{"compound": "Au2Cd3", "space_group": "P-3m1", "method": "optB88-vdW", "elastic constant C33 [GPa]": 144.8, "elastic constant C44 [GPa]": 18.72, "polycrystalline Poisson's ratio ν (Hill average)": 0.386, "longitudinal wave velocity of the polycrystalline aggregate [km/s]": 3.142, "isotropic aggregate VS [km/s]": 1.352, "Debye temperature derived from elastic moduli [K]": 162.6}
{"compound": "BaSbO3", "space_group": "R3", "system": "with the lattice vectors of BaBiO3", "method": "DFT-r2SCAN", "calculated minimum direct band gap [eV]": 2.681, "observed": "unstrained BaSbO3 (breathing-distorted cubic perovskite, Fm-3m): smallest direct gap 2.54 eV (powder, 300 K, diffuse reflectance spectroscopy)"}
{"compound": "W2RuPt", "space_group": "Cmmm", "method": "PBEsol+DMFT", "largest persistent d-electron local moment in the paramagnet [Bohr magnetons]": 0.039, "largest instantaneous d-shell moment m_inst [Bohr magnetons]": 1.517, "quasiparticle mass enhancement factor m*/mb": 1.047}
{"compound": "LaScIn2O6", "space_group": "R-3", "system": "uniaxial [11-20] strain of +1.6%", "method": "DFT-PBEsol", "lowest zone-center optical phonon frequency (negative if imaginary) [1/cm]": 103.5, "average high-frequency dielectric constant": 4.271, "direction-averaged n(0)": 2.067}
{"compound": "NbPdGe", "space_group": "P6_3/mmc", "method": "DFT-PBEsol", "lowest zone-center optical phonon frequency (negative if imaginary) [1/cm]": -72.70}
{"compound": "TiFeCoGa", "space_group": "F-43m", "system": "with the lattice vectors of TiFeCoAl", "method": "DFT-PBEsol", "magnetization M [Bohr magnetons per atom]": 0.00}
{"compound": "Sn3SeS5", "space_group": "P3m1", "method": "PET-MAD-S 1.6+D3(BJ) (machine-learned potential)", "average volume per atom [A^3/atom]": 23.4}
{"compound": "Ca8LiPd3", "space_group": "P422", "method": "DFT-r2SCAN", "lowest zone-center optical phonon frequency (negative if imaginary) [1/cm]": -30.24}